crystal & symmetry & case & functional & remark & result & experiment \\
\hline
chalcopyrite MgSiN2 & I-42d & - & GGA-PBEsol & - & bulk modulus B 179 GPa & MgSiN2 (Pna21): bulk modulus = 184 GPa (powder) \\
NbSe₂ (niobium diselenide) & - & 2D sheet & DFT-LDA & without LO-TO splitting & ω_max(Γ) 296 cm^-1 & - \\
PdNi6Cu2Sn3 & P-3m1 & at 3 GPa & GGA-PBEsol & - & lattice constant a 4.169 angstrom; lattice parameter c 10.26 angstrom; ρ_calc 10.13 g cm⁻³; average nearest-neighbor distance 2.509 angstrom; shortest Ni–neighbor distance in the first coordination shell 2.486 angstrom; longest center-to-vertex distance in the Ni coordination polyhedron 3.113 angstrom & - \\
RuCoCu₄Al₆ & P2/m, monoclinic & at p = 1.5 GPa & GGA-PBEsol & - & density of electronic states g(E) within roughly 0.4 eV on either side of the Fermi level 0.430 states/eV per atom & - \\